TiGaK2Cl6 in No. 2 / r2SCAN+U+rVV10 / energy above hull: 70 meV/atom / density: 2.50 g/cm³
BiZn4Au3Ba2 in No. 115 / r2SCAN meta-GGA / absorption of a small sphere in water (400 to 700 nm): 20 μm²/μm³ / absorption of a small sphere in water (700 to 1350 nm): 5.0 μm²/μm³
Sr2Pt4GaSi3 in P-4m2 / r2SCAN meta-GGA / states at the Fermi level: 0.50 per eV per atom
RhSr4Ge in No. 15 / r2SCAN meta-GGA / electrons per atom (filled shells, Rh 4d): 9.1 / band centre from the Fermi level (filled shells, Rh 4d): -1.66 eV / electrons per atom (filled shells, Ge 4s): 1.8 / band centre from the Fermi level (filled shells, Ge 4s): -7.66 eV / electrons per atom (filled shells, Ge 4p): 4.2 / band centre from the Fermi level (filled shells, Ge 4p): -1.31 eV
Ca2Pd2Bi3 in C2/m / r2SCAN+rVV10 / electrons per atom (filled shells, Pd 4d): 9.5 / band centre from the Fermi level (filled shells, Pd 4d): -3.00 eV / electrons per atom (filled shells, Bi 6s): 1.8 / band centre from the Fermi level (filled shells, Bi 6s): -11.04 eV / electrons per atom (filled shells, Bi 6p): 3.6 / band centre from the Fermi level (filled shells, Bi 6p): -3.07 eV
CH3CeO7S in No. 78 / HSE06 hybrid DFT / sizes of the largest moments within atomic spheres (Ce): 0.95 μB
CuSr2AsN in No. 11 / r2SCAN meta-GGA / mean Bader basin volume (Sr): 19.3 Å³ / mean Bader basin volume (Cu): 17.0 Å³ / mean Bader basin volume (As): 35.7 Å³ / mean Bader basin volume (N): 18.5 Å³
PbSe in I4/mmm / r2SCAN+rVV10 / gap slope with pressure: -157 meV/GPa / computed gap slope with log volume: 4.13 eV / computed least direct gap slope with log volume: 3.84 eV / hydrostatic bulk modulus: 26.2 GPa [expt.: PbSe (Fm-3m): pressure slope of the gap = -91 meV/GPa (conduction minimum at L); PbSe (rock salt, Fm-3m): bulk modulus = 47.9 GPa (298 K, high-pressure neutron powder diffraction)]
PtAgPS2 in No. 36 / r2SCAN meta-GGA / computed least direct gap with spin-orbit coupling: 0.86 eV
GaIrCoHf in No. 216 / r2SCAN meta-GGA / elastic constant (C11): 267 GPa / elastic constant (C12): 165 GPa / elastic constant (C44): 98.2 GPa
SnGa2Y2 in No. 127 / r2SCAN meta-GGA / plasma frequency: 2.98 eV / rms Fermi velocity: 4.88 ×10⁵ m/s / resistivity times mean free path: 30.4 ×10⁻¹⁶ Ω m² / lowest plasma frequency: 2.76 eV / highest plasma frequency: 3.08 eV / resistivity times mean free path along best axis: 27.6 ×10⁻¹⁶ Ω m²
BiNa6RbO6 in No. 166 / r2SCAN meta-GGA / computed band gap: 1.69 eV